Calculated properties

At the HSE06 level, the (10-10) surface of LaPdHg (P-62m) (6.7 Å film) shows a calculated band gap of 0.00 eV.
At the HSE06 level, the (11-20) surface of rhombohedral AlGa4N2As3 (R3m) (3.7 Å slab) shows a calculated band gap of 2.74 eV.
According to HSE06, the (100) surface of tetragonal Rh3Ir (I4/mmm) (9.5 Å slab) has a calculated band gap of 0.00 eV.
At the rVV10 level, trigonal Pb2FeC6N6 (P-3) shows a calculated band gap of 3.13 eV.
According to PBEsol, orthorhombic CoRhRuMo (Pmm2) has a calculated band gap of 0.00 eV.
According to r2SCAN+D3(BJ), tetragonal InAu2Pd (I-4m2) has a calculated band gap of 0.00 eV.
At the vdW-DF-cx level, Au (C2/m) shows a calculated band gap of 0.00 eV. In the lab, Au (Fm-3m) shows a band gap of 0 eV (a metal, no gap).
At the PBEsol level, Ta4Co3Ir3Al6 (Fmm2) shows a calculated band gap of 0.00 eV.
According to HSE06+D3(BJ), a sheet of VSCl (C2/m) (1 layer) (remark: doubtful: the cells may be in different spin or electronic states, so their differences needn't come from the stated change) has a calculated band gap of 1.70 eV.
According to DD-RSH-CAM, orthorhombic K2SiAsP (Ima2) has a calculated band gap of 2.13 eV.
According to PBEsol, a film, in (110) orientation, of GaMg4Ba5 (~9 Å thick ({110} of the parent cubic lattice), outermost Ga replaced by Sn) has a calculated band gap of 0.00 eV.
At the HISS+SOC level, the (11-20) surface of trigonal VNb2TaC2 (P3m1) (4.6 Å slab) shows a calculated band gap of 0.00 eV.
At the TM level, the (001) surface of monoclinic CsI4 (P2_1/c) (20.4 Å slab) shows a calculated band gap of 1.94 eV.
At the HSEsol level, the (100) surface of tetragonal LaBa4O5 (I4) (8.5 Å slab) shows a calculated band gap of 0.00 eV.
According to HSE06, MgAg2GeTe4 (I-42m) has a calculated band gap of 0.82 eV.
According to HSE06, monoclinic Ga3AlNPAs2 (Cm) has a calculated band gap of 1.15 eV.
At the HSE06 level, monoclinic Tl2Te3 (dithallium tritelluride) (C2/c) shows a calculated band gap of 1.09 eV. When it is measured, the band gap is 0.7 eV.
At the HSE06 level, YNi4SnAl2 (C2/m) shows a calculated band gap of 0.00 eV.
At the rev-vdW-DF2 level, monoclinic ZnTa2Cl6 (C2/m) shows a calculated band gap of 0.00 eV.
According to LDA, a (001) film of Sc2ZrN3 (about 10 Å thick ({110} on the underlying cubic axes)) has a calculated band gap of 0.00 eV.
According to HISS+SOC, the (100) surface of tetragonal PbClI (P4/nmm) (9.5 Å slab) has a calculated band gap of 2.90 eV.
At the PBEsol level, the (10-11) surface of V4Pt (R-3m) (3.5 Å film) shows a calculated band gap of 0.00 eV.
At the PBEsol level, a film, in (101) orientation, of CoCaSb2 (around 8 Å in thickness, indices relative to the ordered structure's axes, outermost Sb exchanged for P) shows a calculated band gap of 0.00 eV.
At the r2SCAN+rVV10 level, the (100) surface of tetragonal ZnCa4O5 (I4) (11.0 Å slab) shows a calculated band gap of 2.90 eV.
At the HSE06 level, the (10-10) surface of hexagonal Sn3Pd2Y3 (P-62m) (19.6 Å slab) shows a calculated band gap of 0.00 eV.
At the BEEF-vdW level, monoclinic TiZr2S2Se4 (C2/m) shows a calculated band gap of 0.16 eV.
At the HSE06 level, the (110) surface of tetragonal In3PtSc4 (P4/mmm) (11.4 Å slab) shows a calculated band gap of 0.00 eV.
According to HSEsol, rhombohedral TlNaCsSb (R3m) has a calculated band gap of 0.73 eV.
At the HSE12 level, monoclinic ordered GaTe0.5Se0.5 (P2/m) shows a calculated band gap of 1.36 eV. As measured, GaTe0.5Se0.5 (alloy, monoclinic, C2/m) has a band gap of 1.8 eV (nanostructure, photoluminescence).
According to LDA, the (100) surface of tetragonal NiNbSi (P4/nmm) (8.8 Å slab) has a calculated band gap of 0.00 eV.
According to HSE06, the (100) surface of tetragonal NbNaKOF5 (P4/nmm) (8.9 Å slab) has a calculated band gap of 5.91 eV.
According to r2SCAN, the (100) surface of tetragonal SnFe2U2 (P4/mbm) (7.2 Å slab) (remark: doubtful) has a calculated band gap of 0.00 eV.